Xe (space group Fm-3m, #225), at 4 GPa by DFT-LDA -> volume 38.4 Å3/atom
TiNi₃SiGe (space group P-6m2, #187), at 6 GPa by DFT (PBEsol) -> volume 11.9 Å3/atom
UOsB₄ (space group Cmmm, #65) by SevenNet-l3i5 (machine-learned potential) -> volume 10.2 Å3/atom
Ag₂ZnS₂ (space group P2₁/c, #14) by PET-OMAD-S (machine-learned potential) -> volume 18.5 Å3/atom
Ca₂Ni₄AgAs₃ (space group P-4m2, #115) by r2SCAN+rVV10 -> volume 16.2 Å3/atom
HfRh5 (space group Cmmm), -0.5% biaxial strain in the (001) plane by DFT (PBEsol) -> volume 14.3 Å3/atom
PdPtSi2 (space group P4mm), +0.5% uniaxial strain along [100] by SOGGA -> volume 14.0 Å3/atom
Al₂BN₂Sb (space group P3m1, #156) by DFT (PBEsol) -> volume 13.1 Å3/atom
ordered PbS₀.₂Te₀.₄Se₀.₄ (space group Imm2, #44) by PET-OMAD-S (machine-learned potential) -> volume 29.9 Å3/atom
Cs₂PbHgCl₆ (space group Fm-3m, #225), -3.6% uniaxial strain along [111] by DFT (PBEsol) -> volume 31.8 Å3/atom
HfZr₂CoNi₂Al₃ (space group Amm2, #38), -2% biaxial strain in the (001) plane by r2SCAN meta-GGA -> volume 15.3 Å3/atom
ordered ZnSnAs₁.₅P₀.₅ (space group C2, #5) by vdW-DF-cx -> volume 25.3 Å3/atom
Pb₃HgTe₄ (space group P-1, #2), P-1 order by DFT (PBEsol) -> volume 32.0 Å3/atom
Fe₂Ni₉Si (space group P4/mmm, #123) by DFT (PBEsol) -> volume 10.5 Å3/atom
Li₂NaTaSe₂S₂ (space group Fmm2, #42) by PET-MAD-S 1.6 (machine-learned potential) -> volume 25.0 Å3/atom
LaCoIn₄ (space group Cmcm, #63) by r2SCAN meta-GGA -> volume 22.9 Å3/atom
Y₃FeInS₇ (space group P6₃, #173) by DFT (PBEsol) -> volume 20.0 Å3/atom
Zn2TaN3 (space group C2/m) by SevenNet-0 (machine-learned potential) -> volume 10.5 Å3/atom
Nb₄GaC₂P (space group P-6m2, #187) by DFT (PBEsol) -> volume 13.8 Å3/atom
CuCoSnSe₄ (space group Imma, #74) by DFT (PBEsol) -> volume 20.4 Å3/atom
HfMo2 (space group Fd-3m) by HISS -> volume 17.7 Å3/atom [lab value: volume = 17.97 Å³/atom (diffraction)]
ZrPd₃Si₅ (space group Imm2, #44) by r2SCAN meta-GGA -> volume 17.0 Å3/atom
Ga₇P₂Bi₂Sb₃ (space group R3m, #160), at 6 GPa by optPBE-vdW -> volume 25.7 Å3/atom
hexagonal WC (space group P-6m2, #187), +1.5% biaxial strain in the (11-20) plane by PET-MAD-S 1.6 (machine-learned potential) -> volume 10.8 Å3/atom [lab value: unstrained WC (P-6m2): volume = 10.32 Å³/atom (diffraction)]
Mg₅Zn (space group Amm2, #38) by HSEsol -> volume 20.8 Å3/atom
Mn₄Fe₈NiPd (space group C2, #5) by DFT (PBEsol) (remark: doubtful) -> volume 10.8 Å3/atom
Zr2N2Te (space group P-3m1), +1.5% uniaxial strain along [11-20] by MACE-MPA-0 (machine-learned potential) -> volume 17.0 Å3/atom
MgRuAgIn (space group P-42m, #111) by MACE-MPA-0 (machine-learned potential) -> volume 17.4 Å3/atom
SrCu3Ge4O12 (space group Im-3) by DFT (PBEsol) -> volume 9.6 Å3/atom
Ni₃P₂ (space group P-4m2, #115) by r2SCAN meta-GGA -> volume 12.0 Å3/atom
MnCoPd₂ (space group C2/m, #12) by PET-OMat-S (machine-learned potential) -> volume 14.1 Å3/atom
tetragonal BaWO₄, -2.4% uniaxial strain along [001] by mBEEF -> volume 17.1 Å3/atom